We ran HSE06@PBE on the (010) surface of Na2ZnHfO4 (C2/m) (7.8 Å film) and found that its calculated band gap is 3.23 eV.
When 1T-NbS2 (P-3m1) (under +1% of biaxial strain in the (0001) plane) is calculated with GFN1-xTB (tight binding) (remark: doubtful: it relaxed to a cell whose proportions differ from the given one's by over 8%), the density of states within about 0.4 eV of the Fermi level is 1.085 states/eV per atom.
We ran MS2 on a (110) slab of AlN (#216) (d_slab = 10.8 Å) and found that its electron affinity is 2.75 eV. Experiment gives AlN (phase not stated) an electron affinity of 1.9 eV (clean surface, approximate).
When the (010) surface of M'-YTaO4 (P2/c) (16.3 Å film) is calculated with PBE0@PBE, the calculated smallest direct gap is 6.903 eV. As measured, bulk YTaO4 (C2/c) has a band gap of 5.0 eV (transmittance).
When rock salt HfN (#225) is calculated with MS2, the density of states within about 0.4 eV of the Fermi level is 0.291 states/eV per atom.
When L10 PdAu is calculated with r2SCAN, the energy of mixing from Pd and Au in the Fm-3m structure is -96.65 meV/atom.
When ordered SrHf0.5Ti0.5O3 (#87) is calculated with PBE (remark: doubtful), the electron effective mass is 0.81 electron masses.
When ordered SnS1.25Se0.75 (#156) is calculated with PBE+D3(BJ), the calculated widest gap near the Fermi level is 0.595 eV and the calculated gap between filled and empty levels is 0.595 eV. Experiment gives SnS1.25Se0.75 (alloy, P-3m1) an optical gap of 1.71 eV (300 K, piezoreflectance).
When Co2Pd (P-3m1) is calculated with MEAM (force field), the volume is 12.5 Å³ per atom.
We ran revPBE on Sr2HfSnO6 (#87) (remark: doubtful: it includes the strain energy of another functional's geometry) and found that its formation energy is -2.68 eV per atom.
When ordered Sn0.5Ge0.5S2 (#82) is calculated with GW (G0W0 from PBE), the calculated band gap is 3.21 eV.
We ran MACE-MPA-0 (machine-learned potential) on zinc blende GaSb (#216) and found that its volume is 29.8 Å³ per atom.
We ran PBEsol on a (11-20) slab of In2GaAs3 (#156) (d_slab = 6.3 Å) and found that its mean distance to the nearest neighbour is 2.535 Å, its distance between the film's outermost nuclei is 4.849 Å and its shortest distance between two atoms is 2.422 Å.
We ran PBE on SnHfGe2 (#160) (remark: doubtful: the average over energy may be far from the value at the Fermi level itself, and can even change the other way) and found that its density of states within about 0.4 eV of the Fermi level is 0.285 states/eV per atom.
We ran PET-OMat-S (machine-learned potential) on Hf2ZrC2N (#10) and found that its formation energy is -1.32 eV per atom.
We ran PBEsol on Ba substituting for Sr in SrB4S7 (Pmn21) (1 in 4) and found that its substitution energy is -0.24 eV.